DFT results

| Formula | Space group | System | Method | Remark | Result | observed |
|---|---|---|---|---|---|---|
| KCuS | Pnma | (100)-oriented surface | r2SCAN meta-GGA | - | γ_surf 0.19 J/m^2 | - |
| AcPt2In4 | Pnma | - | DFT (PBEsol) | - | formation energy per atom -0.66 eV atom⁻¹ | - |
| V3Mn3Si2 | R3m | - | r2SCAN meta-GGA | - | shear modulus 113 GPa; Young's modulus E 286 GPa | - |
| Cu2MgGeTe4 | I-4 | - | r2SCAN meta-GGA | - | frequency shift per unit pressure of the highest Gamma-point phonon 8.54 cm⁻¹ per GPa; Grüneisen parameter γ of the highest Γ-point mode 1.63; dω/dP of the highest Raman-active mode 8.54 cm⁻¹ per GPa; smallest zone-centre mode Grüneisen parameter γi (ω > 50 cm⁻¹) -1.66; bulk modulus B under hydrostatic conditions 50 GPa; maximum phonon frequency ω_max at the Gamma point (no NAC) 263 cm⁻¹ | - |
| SrLa2Te4 | I-42d | (110)-oriented surface | r2SCAN meta-GGA | - | γ_surf 0.54 J/m^2 | - |
| zinc orthosilicate-III | Pnma | - | r2SCAN meta-GGA | - | max. principal κL (300 K, BTE, r2SCAN) 12.79 W m⁻¹ K⁻¹ | - |
| Ce2Sb | I4/mmm | - | r2SCAN meta-GGA | - | formation energy per atom -0.99 eV atom⁻¹ | - |
| PrGeSi | I4_1md | - | r2SCAN meta-GGA | 4f moments left out | net spin moment 0.00 μB/atom | - |
| CaAgSn | P-6m2 | - | DFT (PBEsol) | - | volume 23.6 A^3/atom | - |
| CaMg2As2 | P-3m1 | - | r2SCAN meta-GGA | - | r2SCAN λep at a hole doping of 0.05 h⁺/atom 0.151; Allen–Dynes log-average phonon frequency (0.05 holes/atom, r2SCAN) 18.2 meV; r2SCAN-based critical temperature for superconductivity in anisotropic theory under p-type doping of 0.05 holes per atom 0.0 K; r2SCAN-calculated critical temperature for superconductivity at a hole doping level of 0.05 per atom 0.0 K | - |
| RbMgSbO4·6H2O | Pmn2_1 | - | r2SCAN+rVV10 | - | formation energy per atom -1.35 eV atom⁻¹ | - |
| Zn2GeSe4 | I-42m | (100) surface | r2SCAN+rVV10 | - | γ_surf 0.52 J/m^2 | - |
| Ag2BeSiTe4 | I-4 | - | HSEsol | - | net spin moment 0.00 μB/atom | - |
| Mg4MnB10 | P6/mmm | - | r2SCAN meta-GGA | the magnetic order is undecided | maximum local magnetic moment 3.12 μB; magnetisation μ0M 0.00 T; magnitude of the spin polarisation P at the Fermi energy 0.00 %; E(lowest non-FM order) − E(FM) -3 meV per magnetic atom | - |
| BeSiP2 | I-42d | - | ensemble Monte Carlo (on r2SCAN's valleys corrected by HSE06) | - | relative decrease in electron velocity between the peak-velocity field and twice that field 7 %; maximum electron drift velocity 1.398 10⁷ cm/s; E-field to attain 90% of max. electron velocity 47 kV/cm; longitudinal electron mobility (∥ E, Monte Carlo) 1000 cm²/Vs; average electron energy at 100 kV/cm 0.160 eV; electron v_avg from x = 0 to 50 nm under an applied field of 100 kV/cm 1.50 10⁷ cm/s | - |
| Cs2SnSe3 | C2/m | (20-1)-oriented surface | r2SCAN+rVV10 | - | γ_surf 0.22 J/m^2 | - |
| CaCrSi4O10 | P4/ncc | - | r2SCAN+U | the magnetic order is undecided | net spin moment 0.00 μB/atom | - |
| germanium(IV) sulfate (Ge(SO4)2) | C2/c | - | r2SCAN+rVV10 | - | theoretical density 3.11 g/cm^3; energy above the lowest-energy combination of other phases 67 meV/atom; E_coh 4.37 eV atom⁻¹ | Ge(SO4)2 (phase not stated): density 3.92 g/cm³ |
| pyrite-type nickel disulphide | Pa-3 | - | r2SCAN meta-GGA | - | volume 15.4 A^3/atom | volume 15.32 Å³/atom (295 K, diffraction) |
| Mo9NiSi6 | Cm | - | r2SCAN+rVV10 | - | shear modulus 106 GPa; Young's modulus E 279 GPa | - |
| Sc10In3Te3 | P-62m | - | r2SCAN meta-GGA | - | shear modulus 47 GPa; Young's modulus E 116 GPa | - |
| Tl4As2O7 | P-3m1 | - | DD-r2SCANH with spin-orbit coupling | - | theoretical bandgap 3.84 eV | - |
| IrBi2 | P2_1/c | - | r2SCAN+rVV10 | - | intraband plasma frequency for a-axis polarisation 1.01 eV; intraband plasma frequency for b-axis polarisation 1.28 eV; c-axis plasma energy ħω_p 1.27 eV; ωp (maximum over directions) 1.29 eV | - |
| Li2Ba3Pb5 | Immm | - | r2SCAN, with independent particles | - | k_film(365 nm) 2.75; film n at 365 nm 1.90 | - |
| ZnPtO3 | R-3 | - | HSE06 hybrid DFT | - | theoretical bandgap 3.30 eV | - |
| AgCuSe3 | C2/c | - | r2SCAN meta-GGA | - | volume 22.6 A^3/atom | - |
| AlPSe2S2 | C2 | - | HSE06 hybrid DFT | - | theoretical bandgap 2.77 eV | - |
| ZnCo2O4 | Fd-3m | - | r2SCAN meta-GGA | - | bulk modulus B 230 GPa | - |
| Ag2SiSe3 | Cc | - | r2SCAN meta-GGA | - | formation energy per atom -0.34 eV atom⁻¹ | - |
| antimony(V) chloride (SbCl5) | P6_3/mmc | (0001)-oriented surface | r2SCAN+rVV10 | - | γ_surf 0.11 J/m^2 | - |
| Sc5NiPb3 | P63/mcm | - | r2SCAN, for the best-conducting or the mean polarisation | above a zero of ε1 at 0.85 eV that is too damped to count | lowest plasmon excitation energy (polarization-averaged or polarized along the best-conducting direction) 13.67 eV | - |
| Heusler GdAg2In | - | - | r2SCAN, with independent particles | - | k_film(193 nm) 1.82; film n at 193 nm 1.06 | - |